Simulation summary

PBE+D3(BJ) gives In2Ga2AsSb3 (R3m) a wavenumber of the lowest-lying optical phonon at the Brillouin zone centre (negative if imaginary) of 30.70 cm⁻¹.
EAM (force field) gives TiMo (Cmmm) (+2% uniaxial strain along [001]) (remark: doubtful: it relaxed to a cell whose proportions differ from the given one's by over 8%) a wavenumber of the lowest-lying optical phonon at the Brillouin zone centre (negative if imaginary) of 104.5 cm⁻¹.
PBE+D3 predicts that NaCl (sodium chloride) has a formation energy from the elements of -1.99 eV atom⁻¹. Experiment gives it a formation enthalpy of -411.15 kJ/mol (halite, 298 K).
PBE predicts that Mg3ZnO4 (P4/mmm) (-1.2% uniaxial strain along [001]) (remark: without LO-TO splitting) has a highest-frequency Γ mode without LO–TO splitting of 606 cm⁻¹.
PBE gives trigonal Pb4 S1 Se2 Te1 (P3m1) a cell volume per atom of 39.0 A^3/atom.
PBE predicts that CdCl2-type nickel iodide (remark: not the ground state) has a maximum local spin moment of 1.273 μB. When it is measured, the ordered moment is 1.6 μB (for Ni, 4.2 K, neutron diffraction).
PBEsol predicts that trigonal Al1 In1 N2 (P3m1) (uniaxial [0001] strain of -1.5%) (remark: doubtful) has a low-frequency dielectric constant of 10.8.
PET-OMAD-S (machine-learned potential) gives hexagonal NbP (niobium phosphide) (P-6m2) (ε_biax = +0.5% in the (0001) plane) (remark: without LO-TO splitting) a highest-frequency Γ mode without LO–TO splitting of 362 cm⁻¹. In the lab, unstrained NbP (I41md) shows a highest zone-centre phonon of 391 cm⁻¹ (single crystal, Raman at room temperature).
PBE predicts that tetragonal As1 Ga1 In1 P1 (P-4m2) (ε_biax = -1.2% in the (110) plane) has an out-of-plane strain ε⊥ for the (110) orientation of 1.139 %.
PET-OMat-S (machine-learned potential) predicts that α-quartz silica (P3221) (remark: doubtful: the cell is unstable against strain in DFT) has an isotropic shear modulus μ (Hill approximation) of 43.70 GPa, a Young's modulus (Voigt–Reuss–Hill average) of 95.79 GPa, a C11 of 90.38 GPa, a C12 of 7.74 GPa, a C13 of 15.87 GPa and a C33 of 96.85 GPa. In the lab, it shows a shear modulus of 44.1 GPa (single crystal, Hill average of measured single-crystal constants), a Young's modulus of 76 GPa (quartz, single crystal, whisker, tensile along whisker axis), a C11 of 86.74 GPa (alpha quartz, single crystal), a C12 of 6.99 GPa (alpha quartz, single crystal), a C13 of 11.91 GPa (quartz, single crystal, constant electric field) and a C33 of 107 GPa (quartz, single crystal).
PBEsol gives trigonal Al1 In1 N4 Y2 (P3m1) (+1% biaxial (0001) strain at constant perpendicular cell length) an average nearest-neighbor distance of 2.097 Å, a minimum first-shell coordination distance d_min of In of 2.181 Å and a largest In–ligand distance in the first coordination shell of 2.193 Å.
revTPSS predicts that TeMoO6 (P21/m) (on the lattice of WMoO6) (remark: doubtful) has a density of electronic states g(E) within roughly 0.4 eV on either side of the Fermi level of 0.130 states/eV per atom.
TPSS predicts that tetragonal H5 Ti4 (P-42m) (remark: doubtful: it includes the strain energy of another functional's geometry) has a formation energy from the elements of -0.45 eV atom⁻¹.
r2SCAN gives B1 scandium monoselenide (uniaxial [111] strain of +1.6%) a density of electronic states g(E) within roughly 0.2 eV on either side of the Fermi level of 0.609 states/eV per atom, a Fermi-surface average of vF of 6.520 10⁵ m/s, a strain energy of 1.136 meV atom⁻¹ and a uniaxial stress (tension positive) of 1.173 GPa.
PBEsol gives a sheet of BO2N (-0.5% uniaxial strain in its plane, at right angles to a shortest lattice vector) a calculated lowest direct band-gap energy E_dir of 0.224 eV.
PET-OMAD-S (machine-learned potential) predicts that monoclinic Al1 O6 Sc3 (Cm) (uniaxial [010] strain of +0.8%) has a cell volume per atom of 11.2 A^3/atom.
PBE+U predicts that calcite-type FeBO3 (R-3c) has a maximum local spin moment of 4.320 μB. As measured, it has an ordered moment of 4.7 μB (for Fe, 77 K).
r2SCAN gives LaLi2In (Fm-3m) (at 2 GPa) a cell volume per atom of 21.6 A^3/atom.
r2SCAN gives tetragonal Hf3 O8 Zr1 (P-42m) a calculated band-gap energy of 4.95 eV.
HSE06@PBE predicts that monoclinic Ta2O5 (tantalum pentoxide) (Cm) has a calculated lowest direct band-gap energy E_dir of 5.082 eV. In the lab, Ta2O5 (Amm2) shows a band gap of 4.0 eV (powder, diffuse reflectance).
PBEsol predicts that trigonal Al5 As6 Ga1 (P31m) has a formation energy from the elements of -0.41 eV atom⁻¹.
HSE06 predicts that rhombohedral B1 Cr2 La1 O6 (R32) has a total magnetic moment per atom of 0.00 μB/atom.
PET-OMAD-S (machine-learned potential) predicts that orthorhombic Cu4 Ge1 Sb4 Si1 (Amm2) (remark: doubtful: it relaxed to a cell whose proportions differ from the given one's by over 8%; without LO-TO splitting) has a highest-frequency Γ mode without LO–TO splitting of 336 cm⁻¹.
rev-vdW-DF2 gives trigonal Pt2 Se6 Zr1 (P-3m1) (ε_biax = +1.2% in the (0001) plane) an out-of-plane strain ε⊥ for the (0001) orientation of -1.280 %.
PBE+U gives orthorhombic Co1 O3 Sb1 (Pnma) a cell parameter a of 5.588 Å, a cell length b of 7.934 Å and a unit-cell parameter c of 5.284 Å.
r2SCAN predicts that tetragonal Se4 Ti1 Zr1 (P-4m2) has a formation energy from the elements of -1.08 eV atom⁻¹.
PET-OMat-S (machine-learned potential) predicts that trigonal Li2 Mn1 N2 (P-3m1) has a wavenumber of the lowest-lying optical phonon at the Brillouin zone centre (negative if imaginary) of 295.9 cm⁻¹.
RPBE predicts that Sr2ZrRuO6 (P4/mmm) (at 8 GPa) has a near-EF spin polarization of -7.06 %.
r2SCAN predicts that Mg2CoMnO5 (Ima2) has a maximum local spin moment of 3.010 μB.
GFN1-xTB (tight binding) predicts that B8N6PAs (Pmm2) has a wavenumber of the lowest-lying optical phonon at the Brillouin zone centre (negative if imaginary) of -319.9 cm⁻¹.
PBE gives orthorhombic Ir1 Ni1 Si2 (Pmn21) (ε_biax = -3% in the (001) plane) a cell parameter a of 3.372 Å, a cell length b of 5.108 Å, a unit-cell parameter c of 6.100 Å, a calculated density of 9.706 g/cm³, an average nearest-neighbor distance of 2.352 Å and a minimum first-shell coordination distance d_min of Si of 2.342 Å.
r2SCAN gives trigonal C2 Si1 Sn3 (P3m1) (ε_biax = +1.2% in the (0001) plane) a density of electronic states g(E) within roughly 0.2 eV on either side of the Fermi level of 0.276 states/eV per atom.